First-principles data

| formula | symmetry | case | functional | remark | incompressibility [GPa] | lab value |
|---|---|---|---|---|---|---|
| PrFe4P12 | Im-3 | - | optB86b-vdW | - | 161 | - |
| rhombohedral BiFeO₃ | - | - | AM05 | - | 106 | bulk modulus = 100 GPa (powder, synchrotron XRD in a diamond anvil cell at room temperature) |
| RuB2-type OsB₂ | - | - | r2SCAN0 | - | 347 | bulk modulus = 343 GPa (equation of state) |
| rutile GeO₂ | P4₂/mnm | - | HSE06 | - | 254 | bulk modulus = 265 GPa (rutile, single crystal, isothermal, K' assumed 4, diamond anvil cell XRD) |
| B3 Ca4 Gd1 O10 | Cm | - | AM05 | - | 100 | - |
| olivine Co₂SiO₄ | - | - | r2SCAN | - | 152 | bulk modulus = 148.2 GPa (ultrasonic resonance) |
| Ti2AlN | P63/mmc | - | PBE0 | - | 178 | bulk modulus = 169 GPa (powder, synchrotron X-ray diffraction in a diamond anvil cell to about 50 GPa) |
| tetragonal zircon BiVO4 | I41/amd | - | PBEsol, Reuss's bound, as under hydrostatic pressure | - | 117 | BiVO4 (C2/c): bulk modulus = 150 GPa |
| rock-salt KCl | Fm-3m | - | revTPSS | - | 16 | bulk modulus = 17.4 GPa (NaCl structure, 298 K, adiabatic) |
| B2 MgAg | Pm3̄m | - | PET-OMAD, Reuss's bound at 300 K, on a structure that the potential relaxed and DFT didn't | - | 61 | bulk modulus = 66 GPa |
| C15 ZrMo₂ | - | - | rVV10 | - | 187 | bulk modulus = 200.4 GPa (longitudinal and transverse sound velocities) |
| Nb1 Se3 | P2₁/m | - | r2SCAN+D3 | - | 46 | - |
| alunite (KAl₃(SO₄)₂(OH)₆) | - | r²SCAN-relaxed geometry | AFQMC, under hydrostatic pressure | in a supercell of 26 atoms, carried to the infinite crystal by the RPA | 61 | - |
| ZnSO4·7H2O | P212121 | - | BEEF-vdW | - | 23 | - |
| Bi1 Cu1 O1 Se1 | P4/nmm | - | BLYP | - | 60 | bulk modulus = 83 GPa (powder, synchrotron XRD in diamond anvil cell) |
| NaClO3 | P213 | - | rev-vdW-DF2 | - | 29 | bulk modulus = 25.89 GPa (cubic, 298 K, adiabatic, from single-crystal constants, resonance) |
| Cr3Si | Pm-3n | - | MS2 | - | 269 | - |
| wurtzite CdSe | P6₃mc | - | SCAN | - | 52 | bulk modulus = 53 GPa (wurtzite) |
| rock-salt RbCl | Fm3̄m | - | r2SCAN0 | - | 17 | bulk modulus = 16.21 GPa (NaCl structure, 298 K, from single-crystal elastic constants) |
| chalcopyrite CuAlS₂ | - | - | rVV10 | - | 80 | bulk modulus = 99 GPa (300 K, X-ray diffraction under pressure) |
| xenotime HoPO₄ | - | - | r2SCAN | - | 157 | bulk modulus = 152 GPa (zircon, single crystal, 300 K, high-pressure single-crystal XRD) |
| rhombohedral Bi | R3̄m | - | HSEsol | - | 39 | bulk modulus = 31 GPa (polycrystal) |
| NaMgF3 | Pnma | - | AM05 | - | 68 | bulk modulus = 75.7 GPa (orthorhombic perovskite, 298 K, adiabatic, isotropic average) |
| perovskite BaSnO₃ | - | - | PBE | - | 134 | bulk modulus = 145.87 GPa (ceramic, 298 K, 95% dense, derived from measured E and G) |
| Br1 Na1 O3 | P2₁3 | - | rVV10 | - | 35 | bulk modulus = 29.71 GPa (cubic, single crystal, 300 K, Hill average of single-crystal constants, adiabatic, ultrasonic pulse) |
| As1 Se3 Tl3 | R3m | - | revPBE+D3 | - | 24 | - |
| Bi2 Mn1 Te4 | R3̄m | - | LDA | - | 42 | - |
| Eu | Im-3m | - | rev-vdW-DF2 | - | 16 | Eu (bcc, Im-3m): bulk modulus = 8.3 GPa (300 K) |
| B4 W1 | P6₃/mmc | - | PBE | - | 295 | B4 W1 (hexagonal hP10, P63/mmc): bulk modulus = 262.5 GPa (single crystal, 295 K, single-crystal X-ray diffraction under pressure to 54 GPa) |
| orthorhombic perovskite NaMnF₃ | - | - | SCAN | - | 71 | - |
| akimotoite (MgSiO3) | R-3 | - | r2SCAN | - | 214 | bulk modulus = 212 GPa (ilmenite, 300 K) |
| NaCl-type BaS | - | - | optB88-vdW | - | 46 | bulk modulus = 55.1 GPa (high-pressure X-ray diffraction) |